Calculated properties

compound	symmetry	case	experiment	functional	remark	result
CaZrIrAl	F-43m	-	-	HSE06	-	computed minimum direct band gap 1.973 eV
ordered Sn0.25Ge0.75Se0.75Te0.25	Pm	-1.2% (001) biaxial strain	-	PBE0@PBE	-	computed minimum direct band gap 1.665 eV
YOI (yttrium oxyiodide)	R-3m	-	-	DD-r²SCANH	-	computed minimum direct band gap 4.021 eV
Ba2In2O5	Ima2	-	optical gap = 2.94 eV (at an unstated temperature, by diffuse reflectance spectroscopy, on a polycrystal)	B1WC	-	computed minimum direct band gap 2.090 eV
SnWO5	C2	+1% uniaxial strain parallel to [010]	-	HSE06	-	computed minimum direct band gap 3.965 eV
AgCNS	C2/c	-0.5% biaxial strain in the (100) plane	-	vdW-DF2	-	computed minimum direct band gap 2.594 eV
Ag2HgSiS4	Pmn21	-1.5% biaxial strain in the (001) plane	-	evGW0@r²SCAN	-	computed minimum direct band gap 1.684 eV; 50th-percentile optical transition energy 6.541 eV
LaSO	Cmce	sheared by +3.6% between the [100] and [001] axes	-	PBEsol	-	computed minimum direct band gap 1.944 eV
ordered GaBr1.5I1.5	P-6	under 3 GPa pressure	-	HSE06+D3(BJ)	-	computed minimum direct band gap 2.964 eV
Ca2MoO5	C2	-2.25% (001) biaxial strain, out-of-plane dimension fixed	-	HSE06	-	computed minimum direct band gap 4.639 eV; strain energy 8.868 meV per atom; mean in-plane stress (negative in compression) -3.962 GPa
Y6WS12	R-3	-	-	GLLB-SC	-	computed minimum direct band gap 1.421 eV
AlCl3 (aluminum chloride)	P21/c	under 8 GPa pressure	-	TM	-	computed minimum direct band gap 4.432 eV
C6H8Al2O4	P-1	+2% [001] uniaxial strain, lateral dimensions fixed	-	evGW@r²SCAN	-	computed minimum direct band gap 6.317 eV
LiAgAlInS4	I-4	sheared by +1.5% between the [001] and [100] axes	-	SCAN	-	computed minimum direct band gap 2.385 eV
TiSn3SSe7	P3m1	under 3 GPa pressure	-	HSE06+D3(BJ)	-	computed minimum direct band gap 0.823 eV
Ga8Te5Se3	Pm	Pm order with 19% unlike pairs	-	r²SCAN+D3(BJ)	-	computed minimum direct band gap 0.795 eV
ZnO	F-43m	-	band gap = 3.27 eV (zinc blende)	HSE06	-	computed minimum direct band gap 2.388 eV; 50th-percentile optical transition energy 9.126 eV
hexagonal strontium nickelate	P63/mmc	-	-	HSE06	-	computed minimum direct band gap 3.209 eV; 50th-percentile optical transition energy 5.433 eV
Sr4Bi2O	I4/mmm	-	-	LDA	-	computed minimum direct band gap 0.918 eV
SrCaZnP2	Cmc21	-	-	PBEsol	-	computed minimum direct band gap 1.057 eV
Pb6H18F2N2Pd	C2/m	-	-	r²SCAN+rVV10	-	computed minimum direct band gap 1.575 eV
Ag2O3	Fdd2	-1% biaxial strain in the (100) plane	-	r2SCAN	-	computed minimum direct band gap 0.862 eV
monoclinic BaBiO3	C2/m	-	-	AM05	doubtful: the gap is so narrow that the bands may be crossed or inverted	computed minimum direct band gap 1.036 eV
RbAlSe2O8	P-3m1	under 8 GPa pressure	-	GLLB-SC	-	computed minimum direct band gap 6.148 eV